We ran LDA on a 2D sheet of monoclinic HfTaV₂S₈ (P2/m) (1 layer) and found that its calculated energy band gap is 0.00 eV.
When an Au-on-Cu substitution in tetragonal Ni₄Cu₄Zn (I4/mmm) (1 in 12) is calculated with r2SCAN, the DOS within ~0.4 eV of EF is 0.953 states/eV per atom.
When tetragonal RuRh₂NiAl₄(1 1 0) (P4mm) (10.5 Å film) is calculated with r2SCAN, the surface energy γ is 2.10 J m⁻².
We ran r2SCAN on monoclinic Ga₃AlN₂As₂ (Cm) and found that its a is 13.47 Å, its b is 3.547 Å and its unit-cell parameter c is 6.187 Å.
When monoclinic KAlS₂(0 0 1) (C2/c) (10.1 Å film) is calculated with LDA, the EA is 2.50 eV.
When F substituting for O (next to 2 Ti) in Sr3ScTi2O9 (P-3m1) (1 in 18) is calculated with SevenNet-l3i5 (machine-learned potential), the energy of substitution is -3.26 eV.
We ran r2SCAN on a slab model of the (110) surface of ScPt₂In (about 9 Å thick) and found that its DOS within ~0.2 eV of EF is 0.382 states/eV per atom.
When Sr substituting for Bi (6-fold site) in BiNbO4 (P-1) (25% Sr) is calculated with HSE06, the calculated widest DOS gap near the Fermi level EF is 2.365 eV, the calculated gap between the highest occupied and lowest unoccupied levels is 0.831 eV, the total spin moment ms of the cell is 1 μ_B and the max. atomic spin moment ms is 0.198 μ_B. As measured, BiNbO4 (P-1) has an optical gap of 3.36 eV (at an unstated temperature, by diffuse reflectance, on a polycrystal).
When a Co-on-Fe substitution in cubic Fe₂AlGe (Fm3̄m) (1 in 16) is calculated with r2SCAN (remark: doubtful: the cells may be in different spin or electronic states, so their differences needn't come from the stated change), the DOS within ~0.4 eV of EF is 0.750 states/eV per atom, the degree of spin polarisation around EF is -1.05 %, the total spin moment ms of the cell is 0.191 μ_B and the max. atomic spin moment ms is 1.270 μ_B.
When a Cl-on-C substitution (next to 3 Hf, 1 Nb and 2 V) in triclinic VHf₂NbC₄ (P1̄) (1 in 16) is calculated with MACE-MPA-0 (machine-learned potential), the energy of substitution is 0.44 eV.
We ran HISS on orthorhombic CrPt₅(0 1 0) (Cmmm) (5.8 Å film) and found that its calculated energy band gap is 0.00 eV.
We ran HSE06 on a slab model of the (100) surface of Ta₄Rh₅ (about 8 Å thick ({110} on the underlying cubic axes), with Co for the outermost Rh) (remark: doubtful) and found that its net magnetization is 0.35 μB per atom.
We ran HSE06 on a P-on-S substitution (8-fold site) in hexagonal Rb₆HgS₄ (P6₃mc) (1 in 16) and found that its calculated gap between the highest occupied and lowest unoccupied levels is 1.238 eV, its total spin moment ms of the cell is 1 μ_B and its max. atomic spin moment ms is 0.500 μ_B.
We ran r2SCAN on tetragonal Ti₂NbMn₃ (P4/mmm) (remark: doubtful) and found that its a is 3.031 Å and its unit-cell parameter c is 9.119 Å.
When a P-on-As substitution in monoclinic AsOF (Cc) (1 in 12) is calculated with HSE06, the calculated widest DOS gap near the Fermi level EF is 5.224 eV and the calculated gap between the highest occupied and lowest unoccupied levels is 5.224 eV.
When hexagonal MnMoP₂(112̄0) (P6₃/mmc) (4.8 Å film) is calculated with HSE12, the DOS within ~0.2 eV of EF is 0.178 states/eV per atom, the degree of spin polarisation around EF is 20.95 % and the max. atomic spin moment ms is 3.639 μ_B.
When a Hf-on-Sc substitution in CrB-type ScSi (1 in 14) is calculated with TPSS, the DOS within ~0.4 eV of EF is 0.515 states/eV per atom.
When monoclinic Sr₄PBr₅ (C2/m) is calculated with optB88-vdW (remark: doubtful: it includes the strain energy of another functional's geometry), the enthalpy of formation is -2.42 eV per atom.
We ran MS-PBEl on a Nb-on-Pt substitution (site 1 of 2) in trigonal SnPt₃Se₈ (P3̄m1) (1 in 9) (remark: doubtful: it includes the strain energy of another functional's geometry) and found that its energy of substitution is -0.34 eV.
When hexagonal TiZnGa(112̄0) (P6₃/mmc) (4.2 Å film) is calculated with r2SCAN, the WF is 4.61 eV.
When the neutral Sn self-interstitial in monoclinic Hf₂Sn₂S₅Te₃ (Cm) (36-atom cell, from the pure elements) is calculated with r2SCAN, the formation energy is -0.04 eV.
We ran PBEsol on tetragonal FeIr₄Zn (P4/mmm) (remark: not the ground state) and found that its minimum optical phonon frequency ω_min at the Γ point (imaginary modes negative) is 61.75 cm-1.
When a Sn-on-Ga substitution (next to 3 As and 1 P) in monoclinic Ga₃Al₂P₂As₃ (C2) (1 in 9) is calculated with HSE06 (remark: doubtful: the cell isn't fully relaxed), the calculated widest DOS gap near the Fermi level EF is 2.007 eV and the calculated gap between the highest occupied and lowest unoccupied levels is 0.000 eV.
We ran HSE12 on a neutral Cu-on-Pb antisite in CuPbAsO4 (P-1) (28-atom cell) and found that its calculated widest DOS gap near the Fermi level EF is 2.035 eV, its calculated gap between the highest occupied and lowest unoccupied levels is 1.614 eV, its total spin moment ms of the cell is 1 μ_B and its max. atomic spin moment ms is 0.825 μ_B.